| Crystal | Symmetry | Case | Method | Remark | Volume per atom [A^3/atom] | observed |
|---|---|---|---|---|---|---|
| tetragonal MgLi4P2 | P42/mnm | - | MACE-MPA-0 (machine-learned potential) | - | 15.6 | - |
| tetragonal hafnium silicate | I41/amd | +1% biaxial strain in the (001) plane | r2SCAN-L | - | 10.9 | unstrained HfSiO4 (I41/amd): volume = 10.73 Å³/atom (diffraction) |
| tetragonal LuPt2Al2 | P4/nmm | +2% uniaxial strain along [110] | r²SCAN | - | 17.9 | - |
| Zr3S3Se2Te | P3m1 | -1.6% biaxial strain in the (0001) plane | rev-vdW-DF2 | - | 23.8 | - |
| orthorhombic Ti3SnO8 | Immm | - | PET-OMat-S (machine-learned potential) | - | 11.2 | - |
| trigonal ScGaAl2O6 | P-3m1 | +1.5% uniaxial strain along [0001] | r²SCAN | - | 10.0 | - |
| cubic TaMo | Fd-3m | - | r2SCAN+SOC | - | 16.6 | - |
| hexagonal CeCuPb | P63/mmc | - | SevenNet-0 (machine-learned potential) | - | 24.4 | - |
| Ba2In7Sn | P-4m2 | at 1 GPa | PET-OMat-S (machine-learned potential) | - | 30.8 | - |
| cubic TaCoCu4 | F-43m | - | SCAN+rVV10 | - | 11.9 | - |
| PdPt3Se8 | R-3 | +2.4% biaxial strain in the (0001) plane | HSE06 | doubtful: the cells may differ in a second way, such as a distortion that only some of them made, so their differences needn't come from the stated change | 20.1 | - |
| orthorhombic Pd4InSn2Sb | Pmm2 | - | N12 | - | 18.5 | - |